DFT results

When antifluorite dirubidium telluride [No. 225] is calculated with PBEsol, the volume is 50.1 Å³/atom. When CuAl2 (I4/mcm) is measured, the volume is 14.96 Å³/atom (diffraction). We ran PBE on copper dialuminide (CuAl2) [No. 123] and found that its volume is 16.6 Å³/atom. We ran vdW-DF-cx on aluminium diboride (AlB2) [No. 191] and found that its volume is 8.6 Å³/atom. When zinc-blende AlP [F-43m] is calculated with rSCAN, the volume is 20.4 Å³/atom. Experimentally, LiF (Fm-3m) has a volume of 8.17 Å³/atom (diffraction). When lithium fluoride (LiF) [No. 225] is calculated with PBEsol, the volume is 8.0 Å³/atom. In experiments on unstrained GeTe (Fm-3m), the volume is 27.16 Å³/atom (diffraction). When alpha-GeTe [R3m] (-0.75% biaxial strain in the (0001) plane) is calculated with rSCAN, the volume is 27.7 Å³/atom. Measurements on CsF (Fm-3m) find a volume of 27.11 Å³/atom (diffraction). We ran PBE+D3(BJ) on rocksalt caesium fluoride and found that its volume is 28.2 Å³/atom. When InAl2As3 [No. 119] is calculated with SCAN, the volume is 24.5 Å³/atom. When LiBePS4 [No. 82] is calculated with PET-OMat-S (machine-learned potential), the volume is 19.5 Å³/atom. When half-Heusler lithium zinc arsenide [No. 216] (ε_biax = -2% in the (001) plane) is calculated with PET-OMat-S+D3(BJ) (machine-learned potential), the volume is 16.2 Å³/atom. Measurements on CaS (Fm-3m) at ambient pressure find a volume of 23.03 Å³/atom (diffraction). When rocksalt calcium monosulfide (pressure: 1 GPa) is calculated with LDA, the volume is 21.6 Å³/atom. In the lab, NbN (P63/mmc) shows a volume of 10.55 Å³/atom (diffraction). We ran r2SCAN on δ′-niobium(III) nitride [No. 194] and found that its volume is 10.7 Å³/atom. In experiments on unstrained AlAs (F-43m), the volume is 22.67 Å³/atom (diffraction). When B3 aluminium arsenide (+1.5% [111] uniaxial strain) is calculated with GFN1-xTB (tight binding), the volume is 21.9 Å³/atom. When antiperovskite Sc3InC is calculated with PBE, the volume is 18.9 Å³/atom. When ordered Ge0.5Si0.5C [No. 160] (ε_biax = +1.6% in the (0001) plane) is calculated with PBEsol, the volume is 11.9 Å³/atom. Experiment gives CuAl (C2/m) a volume of 14.03 Å³/atom (diffraction). When CuAl [No. 187] is calculated with PBEsol, the volume is 13.2 Å³/atom. When BeTe [F-43m] (-1% uniaxial strain along [111]) is calculated with CHGNet 0.3.0+D3(BJ) (machine-learned potential), the volume is 21.7 Å³/atom. As measured, Li2Se (Fm-3m) has a volume of 18.05 Å³/atom (diffraction). We ran SCAN on antifluorite Li2Se [Fm-3m] and found that its volume is 18.0 Å³/atom. Experiment gives Zr (P63/mmc) a volume of 23.28 Å³/atom (diffraction). We ran PBE on α-zirconium and found that its volume is 23.4 Å³/atom. We ran PBE on Ge2Si [I41/amd] and found that its volume is 22.7 Å³/atom. Experiment gives ZrB2 (P6/mmm) at ambient pressure a volume of 10.18 Å³/atom (diffraction). We ran r2SCAN on AlB2-type ZrB2 [P6/mmm] (at 2.5 GPa) and found that its volume is 10.2 Å³/atom. We ran r2SCAN on HfNbB2 [R-3m] and found that its volume is 13.1 Å³/atom. In the lab, NbC (Fm-3m) shows a volume of 11.16 Å³/atom (diffraction). We ran r2SCAN on rocksalt columbium carbide [No. 225] and found that its volume is 11.2 Å³/atom. In the lab, Ag (P63/mmc) at ambient pressure shows a volume of 18.04 Å³/atom (diffraction). When 4H hexagonal metallic silver (pressure: 7.5 GPa) is calculated with MACE-MPA-0 (machine-learned potential), the volume is 16.8 Å³/atom.